Calculated properties

orthorhombic Hf<sub>5</sub>ScFeSb<sub>2</sub> (Amm2) by GGA-PBE => volume 20.9 Å3/atom
(111) cubic Cs<sub>2</sub>HfCl<sub>6</sub> surface (Fm-3m), d<sub>slab</sub> = 17.9 Å by optB88-vdW => electron affinity (EA) 2.74 eV
orthorhombic YNiO<sub>3</sub> by r²SCAN => maximum local spin moment 0.963 Bohr magnetons; vs expt.: YNiO3 (monoclinic perovskite, P21/c): ordered moment 0.7 μB (for Ni, Ni4+ site of charge-disproportionated structure)
(11-20) hexagonal ordered W<sub>0.5</sub>Mo<sub>0.5</sub>N surface (P6<sub>3</sub>/mmc), d<sub>slab</sub> = 4.2 Å by DFT-LDA => surface energy σ 2.87 J m⁻²
In (I4/mmm) by GGA-PBEsol => DOS near E<sub>F</sub> (about ±0.2 eV) 0.452 states/eV per atom, mean Fermi speed 14.58 10⁵ m/s
NbSe2 (P63/mmc), neutral Se vacancy, 24-atom cell, Nb-rich by PBE+D3(BJ) => E<sub>f</sub> 1.25 eV
(11-20) trigonal ordered CdSe<sub>0.5</sub>Te<sub>0.5</sub> surface (P3m1), d<sub>slab</sub> = 4.4 Å by r²SCAN => E<sub>vac</sub> − E<sub>VBM</sub> 5.97 eV
(11-20) rhombohedral PbCdTe<sub>2</sub> surface (R-3m), d<sub>slab</sub> = 4.4 Å by GGA-PBEsol => mean NN distance 2.835 Å, z<sub>max</sub> − z<sub>min</sub> of the slab's atomic positions 2.465 Å, shortest interatomic contact 2.789 Å
GeIn2Te4 (R3m), Br substituting for Te (next to 3 Ge and 3 In), 6.25% Br by r2SCAN+rVV10 => a-axis lattice constant 4.211 Å, c 41.30 Å, average distance from the dopant site to its 6 nearest neighbors 3.180 Å, ΔV/V (per-atom volumes) 0.923 %
rhombohedral AlRu (R-3m) by GGA-PBE => volume 13.6 Å3/atom; vs expt.: AlRu (Pm-3m): volume 13.39 Å³/atom (diffraction)
(11-20) hexagonal ZrWC<sub>2</sub> surface (P-6m2), d<sub>slab</sub> = 9.3 Å by WC => work function Φ 3.85 eV
VO2, (100) film, about 9 Å thick, with Se for the outermost O by GGA-PBEsol => work function Φ 5.09 eV
beta-Ga2O3 (C2/m), (100) surface, 11.9 Å film by PBE0@PBE => calculated energy gap 4.73 eV; vs expt.: bulk Ga2O3 (β, C2/m): optical gap 4.7 eV (single crystal, (100) face, UV transmission)
trigonal ZrSeTe (P3m1), neutral zirconium vacancy defect, 27-atom host supercell by PBE+D3(BJ) => avg. 1NN radial relaxation around the defect (+ outward, − inward) -0.061 Å, maximum atomic displacement in the host lattice 0.093 Å
BaSrTiHfO6 (I-4), (100) surface, 8.5 Å film by GGA-PBEsol => surface energy σ 1.22 J m⁻²
ScCl<sub>3</sub>, sheet by HSE => calculated largest spacing between adjacent energy levels near the Fermi level 5.511 eV, calculated gap between the highest occupied and lowest unoccupied levels 5.511 eV
Pb2SnSe3 (P-3m1), (11-20) surface, 4.3 Å film by DFT-LDA => E<sub>vac</sub> − E<sub>VBM</sub> 4.86 eV
CuAu-ordered In<sub>0.5</sub>Ga<sub>0.5</sub>Sb, neutral indium on the gallium site, relative to the pure elements, supercell of 32 atoms by DFT-LDA (remark: doubtful: it includes the strain energy of another functional's geometry) => E<sub>f</sub> -0.18 eV
BiSbTe4 (C2/m), (010) surface, 6.9 Å film by GGA-PBEsol => DOS near E<sub>F</sub> (about ±0.2 eV) 0.571 states/eV per atom
LiHg3, (0001) film, about 7 Å thick by AM05 => work function Φ 2.83 eV
Cu2SO4 (Fddd), sheet, 2 layers by rVV10 => m<sub>e</sub>* 0.76 m_0
(11-20) trigonal CsRbTiF<sub>6</sub> surface (P3m1), d<sub>slab</sub> = 12.1 Å by GGA-PBEsol => electron affinity (EA) 3.27 eV
tetragonal PtNiCuAl<sub>3</sub> (P4mm), neutral aluminum on the nickel site, 24-atom host supercell by r²SCAN => DOS near E<sub>F</sub> (about ±0.4 eV) 0.248 states/eV per atom
Ti4CN (I-4m2) by GGA-PBEsol => a-axis lattice constant 4.159 Å, c 8.802 Å, mass density 4.744 g/cm^3, mean NN distance 2.057 Å, shortest interatomic contact 2.046 Å
CoTa2O6 (P42/mnm), (001) surface, 18.0 Å film by GGA-PBEsol => magnetization M 0.33 μB per atom
hexagonal WSe<sub>2</sub> (P6<sub>3</sub>/mmc), with -1.2% equibiaxial strain applied parallel to (0001) by PBE+D3(BJ) => a-axis lattice constant 3.240 Å, c 12.85 Å; vs expt.: unstrained WSe2 (P63/mmc): a = 3.286 Å (synchrotron powder XRD)
rock-salt InN, neutral nitrogen vacancy defect, indium-rich, 32 atoms/cell by GGA-PBEsol => E<sub>f</sub> 1.65 eV
Mo2WAl (Imm2) by r2SCAN+rVV10 => DOS near E<sub>F</sub> (about ±0.4 eV) 0.650 states/eV per atom
SrBiS2F, sheet by rSCAN => E<sub>vac</sub> − E<sub>VBM</sub> 5.34 eV
ScGaAlN3 (P3m1), neutral Ga-on-Al antisite, 24-atom cell, from the pure elements by GGA-PBE => E<sub>f</sub> 2.33 eV
RuCoGeSi (P21), (001) surface, 4.7 Å film by DFT-LDA => magnetization M 0.22 μB per atom
triclinic PbC<sub>2</sub>O<sub>4</sub> (P-1) by rev-vdW-DF2 => formation energy -1.32 eV per atom; vs expt.: formation enthalpy -851.4 kJ/mol (298 K)